Simulation summary

| formula | space group | system | lab value | theory | remark | result |
|---|---|---|---|---|---|---|
| CaAu4Zn2 | I4/mmm | - | - | DFT-r2SCAN | - | net magnetic moment μ 0.00 Bohr magnetons per atom |
| Y₂Rh₄PbBi | R-3m | - | - | DFT-r2SCAN | - | volume 18.9 Å3/atom |
| Mg₂PtSi | P6₃/mmc | - | - | anisotropic Eliashberg theory in PBEsol | - | superconducting transition temperature from anisotropic Eliashberg theory 0.0 K |
| BiSnTe | P3m1 | - | - | r2SCAN+rVV10, from the optical spectrum | - | intraband plasma frequency 8.64 eV |
| Pt₂CuZn | Fm-3m | - | - | DFT-r2SCAN | - | volume 13.7 Å3/atom |
| ScHfAsS₂ | Fddd | - | - | DFT-HSE06 | - | E_form -1.58 eV/atom |
| NbSeBr | R3m | - | - | r2SCAN+D4 | - | net magnetic moment μ 0.00 Bohr magnetons per atom |
| MgSn₂F₆ | Fm-3m | - | - | r2SCAN+rVV10 | - | mass density 5.44 g/cc; energy relative to the most stable decomposition products 249 meV/atom; atomization energy per atom 4.23 eV/atom |
| NH₄ClO₃ | R3m | - | - | DFT-HSE06 | - | calculated electronic band gap 7.05 eV |
| Ca₂Mg₁₂Sn₇ | P-6 | - | - | DFT-r2SCAN | - | mass density 3.82 g/cc; atomization energy per atom 2.60 eV/atom; DOS(EF) 0.181 per eV per atom |
| Bi₂HgSe₂Cl₄ | C2/m | - | - | DFT-HSE06 | - | calculated Eg^dir 3.07 eV |
| Y₃GePo₂ | P-3m1 | - | - | DFT-r2SCAN | - | plasma energy ħω_p (r2SCAN) 3.56 eV; r2SCAN resistivity of a square wire of width 8 nm at 300 K 71.5 uOhm cm; r2SCAN electron-phonon resistivity at 77 K in the Ziman approximation 7.65 uOhm cm; phonon-limited temperature coefficient of resistivity α (r2SCAN, 300 K) 0.35 % per K; r2SCAN Drude scattering time τ at 300 K 10.2 fs; resistivity anisotropy ρ_max/ρ_min (r2SCAN) 1.03 |
| Sc₂SnB₂ | P-6m2 | - | - | DFT-r2SCAN | the magnetic order is undecided | maximum local moment m_max 0.08 μ_B; Js 0.05 T; modulus of the electron spin polarization P(EF) 12 %; FM stabilisation energy against the most favourable competing order 0.1 meV per magnetic atom |
| HgAl2S4 | I-4 | - | volume 22.07 Å³/atom (diffraction) | r2SCAN+D4 | - | volume 22.4 Å3/atom |
| CsCl-type LuCd | Pm-3m | - | - | DFT-r2SCAN | - | volume 24.2 Å3/atom |
| K2NiAs2 | Cmcm | - | - | r2SCAN+rVV10 | - | net magnetic moment μ 0.00 Bohr magnetons per atom |
| Li₂Mg(CN₂)₂ | P-3m1 | - | - | HSE06, of the electrons alone, at long wavelengths | - | birefringence Δn 0.448; index of refraction 1.720 |
| HgC₂N₃ | P-1 | - | - | r2SCAN+rVV10 | - | static k value 8.3 |
| orthorhombic LaGaO₃ | Pnma | - | - | DFT-r2SCAN | - | high-frequency dielectric constant ε∞ (r2SCAN) 4.63 |
| ThMn₃Al₂ | Cmmm | - | - | r2SCAN, from the Fermi surface | - | average Drude plasma frequency 3.57 eV |
| Li₂BaCu | P-6m2 | - | - | DFT-r2SCAN | - | calculated electronic band gap 0.00 eV |
| RbBF4 | I41/amd | - | - | DFT-r2SCAN | - | high-frequency dielectric constant 1.86; wavenumber of the lowest optical phonon at the Γ point 3 cm-1; highest Γ-point phonon frequency including LO–TO splitting 1153 cm-1 |
| LiRh2Si2 | I4/mmm | - | - | DFT-r2SCAN | - | net magnetic moment μ 0.00 Bohr magnetons per atom |
| Li2MgPd3 | P-3m1 | - | - | DFT-r2SCAN | - | net magnetic moment μ 0.00 Bohr magnetons per atom |
| Y₃Ge₂S₃ | I4/mmm | - | - | r2SCAN+rVV10 | - | volume 21.5 Å3/atom |
| RbCu₃S₂ | C2/m | - | - | r2SCAN+rVV10 | - | m*_DOS,e 0.30 m_0; electron effective mass in the lightest direction 0.27 m_0; m*e along the heaviest axis 0.35 m_0; energy of the next band above the CBM at the same k-point, relative to the CBM 0.73 eV; m*_DOS,h 3.13 m_0; hole effective mass in the lightest direction 0.29 m_0 |
| Rb3NaTa4O12 | Amm2 | no spin | - | DFT-r2SCAN | - | mass density 7.64 g/cc; atomization energy per atom 6.30 eV/atom |
| LiZnP | F-43m | - | highest zone-centre phonon 363 cm⁻¹ (Raman scattering) | DFT-HSE06 | without LO-TO splitting | top zone-centre optical mode 367 cm-1 |
| Zr2ZnAl3 | R-3m | - | - | phonons alone in r2SCAN, at 300 K | - | electronic mean free path ℓ at T = 300 K calculated with r²SCAN 11.6 nm |
| KPt₂Se₃ | R-3m | - | - | DFT-HSE06 | - | calculated electronic band gap 1.57 eV |
| La3GaN | Imma | - | - | DFT-r2SCAN | - | mass density 6.40 g/cc; atomization energy per atom 4.84 eV/atom; DOS(EF) 0.49 per eV per atom |
| BaPbSnO₃ | P2₁/m | - | - | DFT-r2SCAN | - | larger of the average electron and hole effective masses 0.41 m_0 |